Task: estimate the r²SCAN+D4 result for orthorhombic BaLaCuS2Se in Cmcm.
Answer: volume 26.4 Å^3/atom

Task: estimate the GGA-PBEsol result for triclinic Hf2NbV5S12 (hafnium niobium vanadium sulfide) in P1 (+1.2% biaxial strain in the (001) plane).
Answer: volume 19.0 Å^3/atom

Q: What does r2SCAN meta-GGA give for NbZr5C6 in P-3m1?
A: The E_f is -1.01 eV/atom.

Task: estimate the r2SCAN meta-GGA result for monoclinic Pd2B (palladium boride) in C2/m (on the lattice of Ni2B) (remark: without LO-TO splitting).
Answer: ω_max(Γ) 901 cm⁻¹

Experimentally, C2HgN2S2 (C2/m) at ambient pressure has a highest zone-centre phonon of 2112 cm⁻¹ (Raman spectroscopy).
Task: estimate the optPBE-vdW result for C2HgN2S2 in C2/m (at 1.5 GPa) (remark: without LO-TO splitting).
Answer: ω_max(Γ) 2102 cm⁻¹

Task: estimate the r²SCAN+D3(BJ) result for trigonal ZrSb2O6F2 in P-3m1 (remark: doubtful).
Answer: reciprocal of the direction-averaged inverse hole effective mass 2.785 m_0

Task: estimate the SevenNet-l3i5 (machine-learned potential) result for monoclinic KLi2PO3S in Cm.
Answer: bulk modulus B0 27 GPa

Task: estimate the DD-r²SCANH result for monoclinic Ag2B2Te3Se in C2.
Answer: computed VBM–CBM gap 1.91 eV

Task: estimate the GGA-PBEsol result for trigonal Zn6SSe5 in P3m1.
Answer: average electron effective mass 0.11 m_0

Task: estimate the vdW-DF2 result for orthorhombic InAl6P7 (indium aluminum phosphide) in Imm2.
Answer: E_f -0.78 eV/atom

Task: estimate the GGA-PBEsol result for hexagonal Sc4AlC2Sb in P-6m2.
Answer: E_f -0.64 eV/atom

Q: What does HISS give for rhombohedral InAlPSb in R3m?
A: The computed VBM–CBM gap is 0.71 eV.

Q: What does GGA-PBEsol give for tetragonal erbium oxide fluoride in P4/nmm?
A: The magnetization M is 1.00 μB per atom.

Experimentally, Li2PbF6 (P-31m) has a = 5.011 Å (293 K, powder X-ray diffraction).
Q: What does r2SCAN meta-GGA give for Li2PbF6 in P-31m?
A: The unit-cell parameter a is 5.001 Å, the c-axis length is 4.667 Å, the density is 5.505 g/cm^3 and the mean nearest-neighbour distance is 2.006 Å.

Q: What does rVV10 give for TiVS4 in P2/m?
A: The density is 3.371 g/cm^3, the mean nearest-neighbour distance is 2.402 Å, the unit-cell parameter a is 5.744 Å, the unit-cell edge length b is 3.349 Å, the c-axis length is 5.814 Å and the conventional-cell β is 90.09 degrees.

Q: What does DFT-LDA give for tetragonal YNiP2 (yttrium nickel phosphide) in I-4m2?
A: The E_f is -1.17 eV/atom.